Simulation summary

When cubic perovskite barium nickel trioxide (Pm-3m) (lattice parameters set to SrNiO3 values) is calculated with HSE12s, the density of states within about 0.2 eV of the Fermi level is 0.227 states/eV per atom and the largest spin moment on one atom is 1.308 μB.
We ran DFT-PBEsol on rhombohedral lanthanum iron oxide (under uniaxial strain of +1% in the [11-20] direction) (remark: doubtful) and found that its uniaxial stress, positive in tension is 1.353 GPa.
We ran vdW-DF-cx on WZ indium monophosphide (shear strain of +2.25% between the [0001] and [1-100] directions) and found that its mean electron mass is 0.04 m_e. In the lab, InP (P63mc) shows an electron mass of 0.078 m_e (nanostructure, along c, magneto-photoluminescence up to 29 T).
When Al3Ga2N5 (C2/m) is calculated with DFT-HSE06, the lattice constant a is 9.192 Å, the lattice constant b is 4.104 Å, the lattice constant c is 6.497 Å, the density is 5.562 g/cm³, the mean distance to the nearest neighbour is 2.026 Å and the β of the conventional cell is 135.0 °.
We ran DFT-PBEsol on Sn2As3O10 (Cm) and found that its volume is 13.8 Å³/atom.
We ran EV93 on C8H6F4 (P-1) (remark: doubtful) and found that its hole mass (harmonic mean over directions) is 5.928 m_e.
We ran DFT-PBEsol on HgCd2S2Te (Cm) and found that its volume is 27.7 Å³/atom.
When Sc5Ag4Cd (P4/mmm) is calculated with DFT (LDA) (remark: doubtful: the average over energy may be far from the value at the Fermi level itself, and can even change the other way), the density of states within about 0.2 eV of the Fermi level is 0.931 states/eV per atom.
When InScSe2 (P-3m1) is calculated with PET-MAD-S 1.6 (machine-learned potential) (remark: without LO-TO splitting), the top optical phonon is 269 cm-1.
We ran SCAN+rVV10 on CSe2 (carbon diselenide) (P4_2/mnm) (P = 1.5 GPa) and found that its calculated band gap is 1.86 eV.
When AlLaBaO4 (Imma) is calculated with DFT-PBEsol, the energy of formation is -2.92 eV/atom.
We ran PET-MAD-S 1.6 (machine-learned potential) on Sn8GePb7 (P-4) (-2.4% (110) biaxial strain) and found that its volume is 36.3 Å³/atom.
We ran SevenNet-0 (machine-learned potential) on Ni4B (R-3m) and found that its elastic constant C44 is 26.45 GPa, its Poisson's ratio (Hill average) is 0.401, its longitudinal speed of sound in a polycrystal is 5.233 km/s, its transverse speed of sound in a polycrystal is 2.132 km/s and its elastic Debye temperature is 330.6 K.
We ran WC on ZnGeN2 (zinc germanium dinitride) (R-3m) and found that its density of states within about 0.2 eV of the Fermi level is 0.342 states/eV per atom and its mean Fermi velocity is 3.545 10⁵ m/s.
When ScBa2O4 (I4/mmm) is calculated with DFT-PBEsol, the volume is 16.2 Å³/atom.
When CoFeMn14 (P4/mmm) is calculated with MEAM (force field), the elastic constant C44 is 63.13 GPa, the Poisson's ratio (Hill average) is 0.366, the longitudinal speed of sound in a polycrystal is 5.155 km/s, the transverse speed of sound in a polycrystal is 2.372 km/s and the elastic Debye temperature is 344.6 K.
When TiNi2 (Immm) is calculated with BEEF-vdW, the density of states within about 0.2 eV of the Fermi level is 0.727 states/eV per atom and the mean Fermi velocity is 2.941 10⁵ m/s.
We ran AM05 on KAgC2N2 (R-3m) (-3% uniaxial strain along [1-100], other dimensions held) (remark: doubtful) and found that its mean electron mass is 0.82 m_e.
We ran DFT-PBEsol on SiO2 (Cc) (+1.5% biaxial strain in the (001) plane, other dimensions held) and found that its energy relative to the unstrained cell is 0.984 meV/atom and its mean in-plane stress, positive in tension is 0.965 GPa.
When KBrCl6 (C2/m) is calculated with DFT (LDA) (remark: doubtful), the mean electron mass is 0.52 m_e.
We ran DFT-HSE06 on Ca3AlN3 (Cmcm) and found that its calculated smallest direct gap is 1.311 eV.
When Rb3TeO3F3 (R3) is calculated with DFT (LDA), the calculated band gap is 2.72 eV.
We ran DFT-PBEsol on HfCu (Pm-3m) and found that its bulk modulus is 142 GPa.
We ran DFT-HSE06 on RuAu5 (C2/m) and found that its density of states within about 0.2 eV of the Fermi level is 0.309 states/eV per atom.
We ran DFT-PBEsol on Mn5MgTe6 (P3m1) and found that its energy of formation is 0.02 eV/atom.
When CuBa2LiAs2 (P-6m2) is calculated with PBEsol0, the calculated band gap is 1.70 eV.
We ran DFT (LDA) on CsCl-type plutonium antimonide and found that its net moment is 2.63 μB/atom. In experiments on PuSb (Fm-3m), the net moment is 0.335 μB/atom (by magnetisation measurements).
When Ag3Ni4Ir (P3m1) is calculated with PBEsol+DMFT, the largest lasting moment of a d shell in the paramagnet is 0.399 μB, the largest instantaneous moment of a d shell is 1.053 μB and the mass enhancement of the quasiparticles is 2.261.
We ran BEEF-vdW on Ge6Se5Te (C2/m) (at 4 GPa) and found that its volume is 22.7 Å³/atom.
We ran DFT (LDA) on Al2InAs3 (Imm2) (under uniaxial strain of -1% in the [001] direction) and found that its calculated smallest direct gap is 1.165 eV.
We ran DFT-PBEsol on Co2Ni3Mo (P-6m2) and found that its volume is 11.4 Å³/atom.
We ran DFT (LDA) on Cu3PtCo3 (Imm2) (remark: doubtful: it includes the strain energy of another functional's geometry) and found that its energy of formation is 0.12 eV/atom.